Computed values

When C₂PSiV₄ (No. 187) is calculated with PET-OMAD-S (machine-learned potential), the K0 is 212 GPa.
We ran LDA on Hf₃O₈Sn (No. 215) and found that its lowest optical phonon frequency at Γ (imaginary shown as negative) is 119.6 cm-1.
We ran PBEsol on AgCu₂Sn₄ (No. 166) and found that its C44 is 31.58 GPa, its polycrystalline Poisson's ratio ν (Hill average) is 0.355, its longitudinal sound speed in the polycrystalline material is 3.740 km s⁻¹, its polycrystalline shear wave velocity is 1.772 km s⁻¹ and its Debye temperature derived from elastic moduli is 215.6 K.
When In2AlBAs4 (Amm2) is calculated with HISS, the theoretical band gap Eg is 0.5 eV.
Experimentally, unstrained GaGeTe (alpha, trigonal layered, R-3m) has a highest zone-centre phonon of 296 cm⁻¹ (300 K, Raman scattering). When GaGeTe (gallium germanium telluride) (No. 12) (ε_[100] = +1.5%, uniaxial) is calculated with r2SCAN+rVV10 (remark: without LO-TO splitting), the highest-frequency Γ mode without LO–TO splitting is 295 cm-1.
As measured, unstrained As2Se3 (phase not stated) has a smallest direct gap of 2.0 eV (single crystal, 300 K, optical absorption). We ran HSE06+D3(BJ) on As2Se3 (C2/m) (-1.5% uniaxial strain along [010]) and found that its theoretical Eg (direct) is 1.084 eV.
We ran rSCAN on LiAlS2 (I-42d) and found that its volume is 20 Å^3/atom.
We ran PET-OMat-S (machine-learned potential) on Ag₃In₂Pd₃Pt₃Si (No. 35) and found that its lowest optical phonon frequency at Γ (imaginary shown as negative) is 29.14 cm-1.
We ran rev-vdW-DF2 on CdMgSSe (No. 115) and found that its theoretical Eg (direct) is 1.605 eV.
When Cd3HgSeTe3 (R3m) is calculated with HSE06, the mass density is 6.150 g/cm³, the mean nearest-neighbour (NN) spacing is 2.775 Å, the lattice parameter along the a axis is 4.570 Å, the c-axis lattice parameter is 44.76 Å and the average distance from the Hg site to its 4 nearest neighbors is 2.784 Å.
In the lab, CeScSi (P-1) shows an ordered moment of 1.51 μB (for Ce, 1.5 K, neutron powder diffraction). When CeScSi (No. 139) is calculated with HSE06, the DOS near EF (about ±0.2 eV) is 0.358 states/eV per atom, the DOS spin polarization near EF is 49.66 % and the largest single-site spin moment (m_max) is 1.205 μ_B.
Experiment gives BaOsO3 (Pm-3m) at ambient pressure a = 4.026 Å (polycrystal). We ran r2SCAN on BaOsO3 (Pm-3m) (at 8 GPa) and found that its lattice parameter along the a axis is 3.965 Å, its mass density is 10.00 g/cm³, its mean nearest-neighbour (NN) spacing is 2.147 Å, its minimum first-shell coordination distance d_min of O is 1.983 Å, its distance from O to its farthest first-shell neighbor is 1.983 Å and its (V − V0)/V0 is -3.591 %.
When H₆IrKNaRb (No. 216) is calculated with LDA, the lowest optical phonon frequency at Γ (imaginary shown as negative) is -310.8 cm-1, the average high-frequency dielectric constant is 3.732, the direction-averaged n(0) is 1.932 and the birefringence Δn (ne − no) is 0.000.
When K2HgSiS2Se2 (C2) is calculated with PBEsol, the direction-averaged hole mass mh (harmonic mean) is 1.048 m0, the Hill shear modulus is 14.23 GPa, the isotropic Young's modulus in the Voigt–Reuss–Hill (VRH) scheme is 37.07 GPa, the polycrystalline Poisson's ratio ν (Hill average) is 0.303 and the longitudinal sound speed in the polycrystalline material is 3.406 km s⁻¹.
We ran LDA on CoF₆W (No. 148) (at the lattice parameters of MnWF₆) and found that its magnetic moment is 0.1 μB/atom.
We ran HSE06 on GeMgO₆Te (No. 149) and found that its theoretical band gap Eg is 4.7 eV.
We ran PBEsol on Na2SrAsF (P4/mmm) and found that its effective mass of electrons is 0.12 m0.
We ran HSE06 on AgAsIn₂Te₂ (No. 119) and found that its lowest optical phonon frequency at Γ (imaginary shown as negative) is 32.63 cm-1.
When As₄BaMg₂Sr₃ (No. 8) (at the lattice parameters of BaSr₃Mg₂P₄) is calculated with PBEsol (remark: doubtful), the static dielectric constant κ is 15.
When InLuScZn (No. 139) (+1.5% (110) biaxial strain) is calculated with PBEsol, the volume is 21 Å^3/atom.
We ran MS-B86bl on O₈Sn₂TiV (No. 71) and found that its largest single-site spin moment (m_max) is 1.005 μ_B.
When Ag₇AuSb₂Sn₂ (No. 42) is calculated with PBEsol, the enthalpy of formation is 0.0 eV/atom.
We ran PET-MAD-S 1.6 (machine-learned potential) on CuGaLaMg (No. 216) and found that its lowest optical phonon frequency at Γ (imaginary shown as negative) is 72.97 cm-1.
When Cu₂Rb₂SSe (No. 38) is calculated with MACE-MPA-0+D3(BJ) (machine-learned potential), the Hill shear modulus is 8.20 GPa, the isotropic Young's modulus in the Voigt–Reuss–Hill (VRH) scheme is 21.54 GPa, the polycrystalline Poisson's ratio ν (Hill average) is 0.314, the longitudinal sound speed in the polycrystalline material is 2.845 km s⁻¹, the polycrystalline shear wave velocity is 1.483 km s⁻¹ and the Debye temperature derived from elastic moduli is 158.4 K.